Simulation summary

DFT-HSE06 predicts that HgAsP in Pmma (1 + 1 superlattice) (remark: doubtful: it includes the strain energy of another functional's geometry) has a formation energy of 0.1 eV/atom.
DFT-HSE06 gives Fe4Pt6CoNi in P4/mmm (2 + 2 superlattice) a net magnetic moment of 1.6 μB/atom.
r2SCAN+rVV10 predicts that Pd2NiPtSi2 in P-4m2 (1 + 1 superlattice) has a volume of 14 Å³/atom.
PET-OMat-S (machine-learned potential) gives MgHgS2 in I-42d a shear modulus (Hill average) of 17.90 GPa, a Young's modulus (Hill average) of 48.22 GPa, an elastic constant C11 of 65.08 GPa, an elastic constant C12 of 45.60 GPa, an elastic constant C13 of 45.75 GPa and an elastic constant C33 of 68.13 GPa.
DFT-HSE06 predicts that TiNbAl2 in P4/mmm (1 + 1 superlattice) has an elastic constant C33 of 224.4 GPa, an elastic constant C44 of 124.7 GPa, a Poisson's ratio (Hill average) of 0.255, a longitudinal speed of sound in a polycrystal of 7.052 km/s, a transverse speed of sound in a polycrystal of 4.044 km/s and an elastic Debye temperature of 527.5 K.
SevenNet-l3i5 (machine-learned potential) predicts that ScHf2P in Cmcm has a volume of 20 Å³/atom.
TM gives Rb2Sn2AsBi in P3m1 a volume of 36 Å³/atom.
HSE12s gives a 2D sheet of SrH2S2 (two layers, turned 180°, H over H) a calculated band gap of 4.8 eV.
DFT-HSE06 predicts that CoNiSi2 in P21/m (4 + 4 superlattice) has a net magnetic moment of 0.1 μB/atom.
DFT-PBEsol predicts that Sc2Ru3Co in R-3m has a formation energy of -0.3 eV/atom.
DFT-HSE06 predicts that ordered K0.5Na0.5NbO3 in P4mm (2 + 2 superlattice) has a density of 4.527 g/cm³, a mean distance to the nearest neighbour of 2.055 Å, a lattice constant a of 3.931 Å, a lattice constant c of 16.32 Å, a mean distance from K to its 12 nearest neighbours of 2.838 Å and a mean distance from Na to its 12 nearest neighbours of 2.808 Å. In experiments on K0.5Na0.5NbO3 (alloy, monoclinic perovskite), the density is 4.54 g/cm³ (ceramic, X-ray density, X-ray diffraction).
DFT-PBEsol predicts that YLuNi4Sb2 in P-3m1 (2 + 2 superlattice) has a volume of 17 Å³/atom.
DFT-r2SCAN predicts that ordered CuIn0.5Al0.5STe0.5Se0.5 in P1 (3 + 3 superlattice) has a mean electron effective mass of 0.15 m_e.
AM05 gives IrSnSe in P21/c a mean electron effective mass of 2.65 m_e.
DFT-PBEsol predicts that LaTa2Sn2 in I4/mmm has a volume of 23 Å³/atom.
DFT-r2SCAN predicts that Ni3Pd3Sn2 in P21/m (2 + 2 superlattice) has a density of states within about 0.4 eV of the Fermi level of 0.657 states/eV per atom.
DFT-HSE06 predicts that BaSrSe4Te2 in P21 (2 + 2 superlattice) has a mean distance from Ba to its 14 nearest neighbours of 3.639 Å and a mean distance from Sr to its 14 nearest neighbours of 3.586 Å.
DFT-r2SCAN gives BaZnO2 (barium zincate) in R-3m a volume of 22 Å³/atom. When BaZnO2 (P3121) is measured, the volume is 17.00 Å³/atom (diffraction).
r2SCAN+SOC predicts that MoPtSi in Pnma has a calculated band gap of 0.0 eV.
DFT-HSE06 gives NiPdB in P4/nbm (2 + 2 superlattice) a formation energy of -0.1 eV/atom.
MACE-MPA-0 (machine-learned potential) gives Co2AgAl in P4/mmm a formation energy of 0.1 eV/atom.
DFT-HSE06 predicts that Y3ZnN in P4/mmm (remark: doubtful: it includes the strain energy of another functional's geometry) has a formation energy of -0.8 eV/atom.
optB88-vdW predicts that Ti10VCr in P-62m (1 + 1 superlattice) (remark: doubtful: it includes the strain energy of another functional's geometry) has a formation energy of 0.1 eV/atom.
DFT-PBEsol gives BaSrRuNbO6 in F-43m (1 + 1 superlattice) a formation energy of -2.6 eV/atom.
DFT-r2SCAN gives MgYCuAsP in P3m1 (1 + 1 superlattice) an elastic constant C33 of 139.7 GPa, an elastic constant C44 of 48.67 GPa, a Poisson's ratio (Hill average) of 0.251, a longitudinal speed of sound in a polycrystal of 5.699 km/s, a transverse speed of sound in a polycrystal of 3.286 km/s and an elastic Debye temperature of 402.5 K.
DFT-HSE06 gives AgAuCu4 in Amm2 (1 + 1 superlattice) a calculated band gap of 0.0 eV.
BEEF-vdW predicts that AuCu2 in Cmcm (remark: doubtful: it includes the strain energy of another functional's geometry) has a formation energy of 0.0 eV/atom.
OFR2 predicts that Cu2Al3 in P-3m1 has a density of states within about 0.4 eV of the Fermi level of 0.251 states/eV per atom.
DFT-PBEsol predicts that CrMoB3 in Amm2 (1 + 1 superlattice) has a density of 7.013 g/cm³, a mean distance to the nearest neighbour of 1.946 Å, a lattice constant a of 2.997 Å, a lattice constant b of 3.072 Å, a lattice constant c of 18.56 Å and a mean distance from Cr to its 7 nearest neighbours of 2.261 Å.
SCAN gives ordered Sr0.5Ca0.5NiSnGe2 in Amm2 (1 + 1 superlattice) a density of states within about 0.4 eV of the Fermi level of 0.353 states/eV per atom.
PET-OMat-S (machine-learned potential) gives Co4Mn2GaSi in P4/mmm (1 + 1 superlattice) a volume of 11 Å³/atom.
DFT-HSE06 gives a 2D sheet of ordered Sn0.5Ge0.5Te (two layers, turned 180°, Sn over Ge) (remark: doubtful) a work function of 4.9 eV.